Computed values

Ti2Ta5C6Si in R3m, rhombohedral by SevenNet-l3i5 (machine-learned potential) (remark: without LO-TO splitting) → top optical phonon 656 cm-1
BaSrZrSnO6 in F-43m, +2.4% biaxial strain in the (001) plane by SevenNet-l3i5+D3(BJ) (machine-learned potential) → volume 14.9 Å³/atom
ordered In0.5Ga0.5S0.5Se0.5, 2D sheet by PBEsol → mean in-plane Young's modulus of the sheet 63.75 N/m
ordered In0.5Al0.5N in P3m1, trigonal, uniaxial [0001] strain of +0.5% by SevenNet-l3i5 (machine-learned potential) → volume 13.3 Å³/atom
ZnS (zinc sulfide) in P63mc, hexagonal, P63mc starting geometry (form 1) by PBEsol → lattice constant a 3.784 Å, lattice constant c 43.27 Å, density 4.221 g/cm³, mean distance to the nearest neighbour 2.317 Å, shortest distance from Zn to another atom 2.317 Å; vs measured: ZnS (phase not stated): density 4.08 g/cm³ (CVD material)
SrSiP2 in P3m1, trigonal by LDA → computed band gap 0.00 eV
Nb3ZrO8 in Cmmm, orthorhombic by MACE-MPA-0 (machine-learned potential) → energy of formation -2.79 eV/atom
PtPdTe2S2 in Pm, +1.6% biaxial strain in the (001) plane, other dimensions held by optB88-vdW → density of states within about 0.2 eV of the Fermi level 0.350 states/eV per atom, energy relative to the unstrained cell 4.490 meV/atom, mean in-plane stress, positive in tension 2.096 GPa
VAlAs2I2 in Amm2, orthorhombic, uniaxial ε_[100] = +3%, ε_⊥ = 0 by PBE+D3(BJ) → net moment 0.00 μB/atom
TiC (titanium carbide) in P63/mmc, hexagonal by GFN1-xTB (tight binding) → volume 11.6 Å³/atom; vs measured: TiC (Fm-3m): volume 10.13 Å³/atom (diffraction)
NiPtFe2 in Pmmm, orthorhombic, (010)-plane biaxial strain: +3% by PBEsol → lattice constant a 2.688 Å, lattice constant b 3.496 Å, lattice constant c 5.303 Å, density 12.18 g/cm³, mean distance to the nearest neighbour 2.507 Å, shortest distance from Pt to its first shell of neighbours 2.629 Å
Ag3Au3Sb2 in Pmm2, orthorhombic by PBEsol → energy of formation 0.11 eV/atom
HfZr2TiO8 in Pm by PBE → lattice constant a 5.585 Å, lattice constant b 3.351 Å, lattice constant c 6.476 Å, density 7.382 g/cm³, mean distance to the nearest neighbour 2.057 Å, β of the conventional cell 95.12 °
beta-gallium(II) sulfide in P63/mmc, hexagonal, (0001)-plane biaxial strain: +1.5% by PBE+D3(BJ) → lattice constant a 3.644 Å, lattice constant c 15.33 Å, density 3.834 g/cm³, mean distance to the nearest neighbour 2.357 Å, shortest distance from S to its first shell of neighbours 2.357 Å, longest distance from S to its first shell of neighbours 2.357 Å; vs measured: unstrained GaS (GaS type, P63/mmc): a = 3.586 Å; unstrained GaS (P63/mmc): density 3.86 g/cm³ (298 K)
GaInNAs in P3m1, trigonal by RPBE+D3 → density of states within about 0.2 eV of the Fermi level 0.097 states/eV per atom
MoSeTe in P63mc, hexagonal by rev-vdW-DF2 → elastic constant C13 12.95 GPa, elastic constant C33 52.12 GPa, elastic constant C44 19.21 GPa, Poisson's ratio (Hill average) 0.206